* In₂GaAl₃N₆ in R3, neutral vacant nitrogen site (site 1 of 4), 48-atom cell, from the pure elements: r2SCAN+rVV10 ΔEf 4.69 eV
* FeWO₄Cl in P4/nmm, two-dimensional crystal, 1 layer: HISS (remark: not the ground state) net magnetization 0.71 μB/atom
* Ti₂MoNi in P4/mmm: EAM (force field) (remark: without LO-TO splitting) top zone-centre optical mode 256 cm-1
* CrIr₅, (101̄0)-oriented film, about 12 Å thick ({11-20} on the underlying hexagonal axes): HSE12s average DOS within approximately ±0.2 eV of the Fermi level 0.827 states/eV per atom
* TaW₆ in I4/mmm: optB86b-vdW (remark: doubtful: it includes the strain energy of another functional's geometry) formation enthalpy -0.06 eV atom⁻¹
* MnFePt₂Ni₁₂ in P4/mmm, silver dopant on a nickel site (next to 2 Mn, 8 Ni and 2 Pt), 1 in 24: r²SCAN lattice parameter a 5.121 Å, c lattice constant 7.144 Å, ⟨dNN⟩ (dopant site, 12-fold coordination) 2.629 Å, ΔV/V (per-atom volumes) 1.936 %
* rock-salt PbSe: HISS atomic volume 29.1 Å3/atom [lab value: volume 28.71 Å³/atom (diffraction)]
* AuInSn in Cm, Zn substituting for In (site 2 of 4), 1 in 12: LDA average DOS within approximately ±0.4 eV of the Fermi level 0.370 states/eV per atom